DFT results

Task: estimate the GGA-PBEsol result for LaScSbTe (R3m) (on the lattice of LaYSbTe).
Answer: intrinsic resistivity at 300 K 28.0 μΩ cm

Task: estimate the HSE06 hybrid DFT result for Ba3SrNb2O9 (P-3m1, trigonal) (+3% uniaxial deformation along [11-20], cell otherwise fixed).
Answer: computed E_gap 4.33 eV

Q: What does r2SCAN meta-GGA give for YZn2Al2 (I4/mmm, tetragonal)?
A: The frequency of the lowest Γ-point optical mode (negative values denote imaginary frequencies) is 100.1 cm-1.

Q: What does HISS+SOC give for BaSrSe2O8 (R-3, rhombohedral)?
A: The frequency of the lowest Γ-point optical mode (negative values denote imaginary frequencies) is 45.46 cm-1.

Task: estimate the HSE06 hybrid DFT result for BaNiSn3 (I4mm, tetragonal) (under biaxial strain of +1% in the (001) plane).
Answer: density of states N(E) averaged over approximately E_F ± 0.2 eV 0.328 states/eV per atom, strain-induced change in total energy 2.031 meV atom⁻¹ and average of the two in-plane principal stresses (tension taken as positive) 1.166 GPa

Q: What does PBEsol+SOC give for Rb2ThPbS4 (P2/m)?
A: The computed E_gap is 1.85 eV.

Task: estimate the SevenNet-0 (machine-learned potential) result for MnRh2Al3 (P4/mmm, tetragonal) (under biaxial strain of +1.5% in the (001) plane).
Answer: strain-induced change in total energy 2.724 meV atom⁻¹ and average of the two in-plane principal stresses (tension taken as positive) 2.333 GPa

Task: estimate the SCAN+rVV10 result for Sc2InAlGaN5 (Cm).
Answer: formation energy -1.17 eV atom⁻¹

Task: estimate the HSEsol result for AgCuAl2 (I-4m2, tetragonal).
Answer: mean atomic volume 14.8 Å³/atom

Q: What does GGA-PBEsol give for RbSr2O6At (R-3, rhombohedral)?
A: The harmonic mean of the directional hole effective masses is 2.729 m_0, the G_H is 26.05 GPa, the E_VRH is 66.69 GPa, the single-crystal elastic constant C11 is 104.6 GPa and the single-crystal elastic constant C12 is 45.55 GPa.

Task: estimate the r2SCAN meta-GGA result for SrBO3 (P1, triclinic) (remark: doubtful).
Answer: harmonic mean of the directional hole effective masses 3.185 m_0

Q: What does PET-OMat-S (machine-learned potential) give for Mo3Zn (Pm-3n, cubic)?
A: The formation energy is 0.08 eV atom⁻¹.

Q: What does r2SCAN+D3(BJ) give for MoSTe (Cm, monoclinic)?
A: The mean atomic volume is 22.0 Å³/atom.

Q: What does r2SCAN meta-GGA give for AgAuO2 (Pmmm)?
A: The computed E_gap is 0.00 eV.

Task: estimate the HISS result for Na2NiO2 (R-3m, rhombohedral) (remark: doubtful: it relaxed to a cell whose proportions differ from the given one's by over 8%).
Answer: magnetic moment 0.40 μB per atom

Q: What does r2SCAN meta-GGA give for Ga6P2As3Sb (P-4m2, tetragonal)?
A: The frequency of the lowest Γ-point optical mode (negative values denote imaginary frequencies) is 50.80 cm-1.

Q: What does r2SCAN+rVV10 give for HfTiMnAu (P4mm)?
A: The density of states N(E) averaged over approximately E_F ± 0.2 eV is 0.747 states/eV per atom and the mean carrier speed at the Fermi energy is 3.470 10⁵ m/s.

Task: estimate the r2SCAN meta-GGA result for In2Te (Cmcm, orthorhombic) (under biaxial strain of -2% in the (100) plane).
Answer: lattice constant a 4.469 Å, cell length b 12.88 Å, unit cell dimension c 6.247 Å, volumetric mass density 6.598 g/cm³, mean nearest-neighbour (NN) spacing 3.081 Å and minimum first-shell distance around Te 3.067 Å
In the lab, unstrained In2Te (phase not stated) shows a density of 6.47 g/cm³.

Task: estimate the HSE06+BSE result for chalcopyrite BeSiN2 (I-42d) (+2% biaxial strain in the (110) plane, other dimensions held).
Answer: refractive index at 589 nm including excitonic effects 2.189

Task: estimate the PBEsol+SOC result for YTa2Si2C (P4/mmm, tetragonal) (fixed YMo2Si2C cell).
Answer: density of states N(E) averaged over approximately E_F ± 0.2 eV 0.418 states/eV per atom

Task: estimate the GGA-PBEsol result for Mg3SnSe4 (Cmmm, orthorhombic) (remark: without LO-TO splitting).
Answer: top zone-centre optical mode 276 cm-1

Q: What does MN15-L give for pyrite-type magnesium dioxide (-1.5% [001] uniaxial strain)?
A: The computed lowest direct bandgap is 5.728 eV.
Measurements on MgO2 (Pa-3) find an optical gap of 4.41 eV (nanostructure, UV-Vis absorption).

Task: estimate the GGA-PBEsol result for Co3NiV2Si6 (Fmm2, orthorhombic).
Answer: polycrystalline P-wave velocity 7.544 km s⁻¹, v_t (polycrystal) 3.988 km s⁻¹ and Debye temperature from elastic constants 566.8 K

Task: estimate the MACE-MPA-0 (machine-learned potential) result for Co2AlSi (Fm-3m, cubic) (under biaxial strain of +1.6% in the (110) plane).
Answer: strain-induced change in total energy 6.653 meV atom⁻¹ and average of the two in-plane principal stresses (tension taken as positive) 5.827 GPa

Q: What does PET-MAD-S 1.6 (machine-learned potential) give for BaSrBiF (P4/nmm) (on the lattice of BaCaBiF) (remark: without LO-TO splitting)?
A: The top zone-centre optical mode is 224 cm-1.

Q: What does HSE06 hybrid DFT give for SrPtGe3 (I4mm, tetragonal) (+3.6% uniaxial deformation along [001], cell otherwise fixed)?
A: The frequency of the lowest Γ-point optical mode (negative values denote imaginary frequencies) is 89.32 cm-1.

Q: What does DFT-LDA give for GaAl2BAs4 (P3m1, trigonal)?
A: The frequency of the lowest Γ-point optical mode (negative values denote imaginary frequencies) is 51.80 cm-1.

Q: What does r2SCAN+SOC give for Be3Hg2SSe4 (R3m, rhombohedral)?
A: The formation energy is -0.58 eV atom⁻¹.

Task: estimate the GGA-PBEsol result for ScPtZn (Cmcm, orthorhombic).
Answer: mean atomic volume 16.7 Å³/atom

Task: estimate the r2SCAN meta-GGA result for Mn2Co3Tl (Cmmm) (on the lattice of Mn2Co3Al).
Answer: frequency of the lowest Γ-point optical mode (negative values denote imaginary frequencies) 87.43 cm-1

Q: What does r2SCAN meta-GGA give for CaSbO2Cl (P21/m, monoclinic) (under biaxial strain of -1% in the (001) plane) (remark: without LO-TO splitting)?
A: The top zone-centre optical mode is 650 cm-1.

Task: estimate the HSE06 hybrid DFT result for Ag2MnSbS4 (I-42m, tetragonal).
Answer: magnetic moment 0.50 μB per atom